When BiSbSe$_{2}$Te [P3m1] is calculated with HSE06+D3(BJ), the calculated minimum direct band gap is 0.704 eV. In the lab, BiSbSe2Te (alloy, R-3m) shows a band gap of 0.26 eV (5 K, onset of infrared transmittance).
We ran SCAN on TlF [Fm-3m] and found that its calculated minimum direct band gap is 2.251 eV.